Within PBEsol, Na3YCl6 [Fm-3m, #225] is found to have an atomic volume of 28.6 A^3/atom. When Na3YCl6 (P21/c) is measured, the volume is 25.23 Å³/atom (293 K, diffraction). Within r²SCAN, MgCr4Te8 [R-3m, #166] is found to have a mean density of states in a window of roughly ±0.4 eV centred on EF of 0.375 states/eV per atom, a near-EF spin polarization of 31.78 % and a max. atomic spin moment ms of 3.298 Bohr magnetons. Within PBEsol, NiAs-type PtSn [P63/mmc] is found to have a mean density of states in a window of roughly ±0.2 eV centred on EF of 0.367 states/eV per atom and an avg. Fermi velocity vF of 9.877 10⁵ m/s. Mo2Co3Ni3 [Pmmm, #47] (on the lattice of Fe2Co3Ni3) was studied in optB86b-vdW, where its total DOS at the Fermi energy equals 1.167 states/eV per atom. AuFeMn2O6 [R3, #146] was studied in PBEsol, where its D_calc equals 7.406 g/cm³, its mean nearest-neighbor separation equals 1.906 Å, its lattice parameter a equals 4.975 Å, its c-axis lattice parameter equals 14.39 Å and its mean distance between the gold site and the 3 closest atoms equals 2.161 Å. Y2FeSi3 [P63/mmc, #194] was studied in PBE, where its atomic volume equals 18.6 A^3/atom. Zn2SSe [P3m1, #156] (at 2 GPa) was studied in LDA, where its atomic volume equals 19.6 A^3/atom. Within WC, TiVO3 [R-3, #148] (-1% biaxial strain in the (11-20) plane) is found to have a magnetic moment of 0.00 μ_B/atom. Within HSE06, trigonal Te [P3121, #152] (+3% shear strain between [1-100] and [0001]) is found to have a calculated lowest direct band-gap energy E_dir of 0.284 eV. When unstrained Te (P3121) is measured, the band gap is 0.34 eV (crystalline Te). WMoO6 [Amm2, #38] (-1.5% uniaxial strain along [010]) was studied in PBE, where its longest Mo–neighbour distance in the first coordination sphere equals 1.901 Å and its mean ε_trans equals 0.436 %. 2H-AgGaO2 (-2.4% biaxial strain in the (0001) plane) was studied in PBE+D3, where its calculated lowest direct band-gap energy E_dir equals 1.600 eV. Measurements on unstrained AgGaO2 (Pna21) find a band gap of 2.19 eV (powder). TaTiS2Se2 [P3m1, #156] was studied in LDA, where its mean density of states in a window of roughly ±0.2 eV centred on EF equals 0.593 states/eV per atom. θ-TaN [P-6m2, #187] was studied in AM05, where its atomic volume equals 10.6 A^3/atom. Experiment gives it a volume of 10.78 Å³/atom (diffraction). Within PBE, FePtB [Cm, #8] is found to have a formation enthalpy of -0.11 eV/atom. Ta3NbC4 [Pm-3m] (+2.4% biaxial strain in the (001) plane) was studied in PBE, where its total DOS at the Fermi energy equals 0.349 states/eV per atom and its mean in-plane stress (negative in compression) equals 14.65 GPa. Within LDA, Ba2BiTaO6 [P4/mmm, #123] (at 4 GPa) is found to have an atomic volume of 14.9 A^3/atom.